Calculated properties

formula  symmetry  case  method  theoretical band gap [eV]  measured
LiLu₂NbO₆  #14  -1.6% biaxial strain parallel to (010)  hybrid DFT (HSE06)  5.25  -
PbSn₅Te₆  #12  -  r²SCANh  0.59  -
CaHfPb₂O₆  #216  -  HSEsol+SOC  3.88  -
Ca₂PbCl₆  #162  P3̄1m-ordered, unlike-pair fraction 67%  DD-r²SCANH  6.45  -
Hg₃BeTe₄  #160  -  hybrid DFT (HSE06)  0.44  -
CaLaAuSSe₂  #63  at a pressure of 4 GPa  WC  1.22  -
CsRbMgCrH₆  #156  AFM stacking of FM (101̄0) layers  DFT (r2SCAN)  0.65  -
Ca₂V₃O₈  #12  +0.75% biaxial strain parallel to (001)  hybrid DFT (HSE06)  2.51  -
In₄GaB₂P₇  #44  +2% biaxial strain parallel to (010)  HSE12  1.33  -
C14H14N4O6  P-1  -  PBEsol+D3(BJ)  1.70  -
C₂₀H₈N₂S₄  #14  at a pressure of 0.5 GPa  DD-RSH-CAM  3.53  -
iodide of Millon's base (Hg₂NI)  -  -  DSH+SOC  1.86  -
CoAl₅  #189  -  PBEsol+SOC  0.00  -
Hf₈Ni₄As₃P  #8  -  MGGAC  0.00  -
CsRbCa₂Bi₂  #99  -  DD-r²SCANH  1.93  -
Ca2CuF8  C2/m  +3% biaxial strain in the (010) plane  hybrid DFT (HSE06)  0.98  -
Ga₂Al₈P₄Sb₅As  #5  (001) biaxial strain, ε∥ = +2%, ε⊥ = 0  M06  1.77  -
Ni₂CoSi  #216  -  DFT-PBEsol  0.00  -
Cu₂GeS₃  #8  Imm2 ordered phase  vdW-DF-C09  0.00  Cu2GeS3 (Cc): band gap 1.65 eV (powder, 295 K, quantum-efficiency edge)
Ag₃LaGa₂O₆  #12  under uniaxial strain of -1% in the [100] direction  r²SCANh+SOC  2.14  -
C22H14N2O2S  C2/c  -0.8% biaxial strain in the (100) plane  r²SCAN+D3(BJ)  1.85  -
TiCr₅Ga₂  #115  under uniaxial strain of -1.5% in the [100] direction  hybrid DFT (HSE06)  0.00  -
CdPb₄Te₅  #139  -  DFT (r2SCAN)  0.50  -
Y₅S₆  #12  +2.25% shear deformation between [010] and [001]  AM05  0.00  -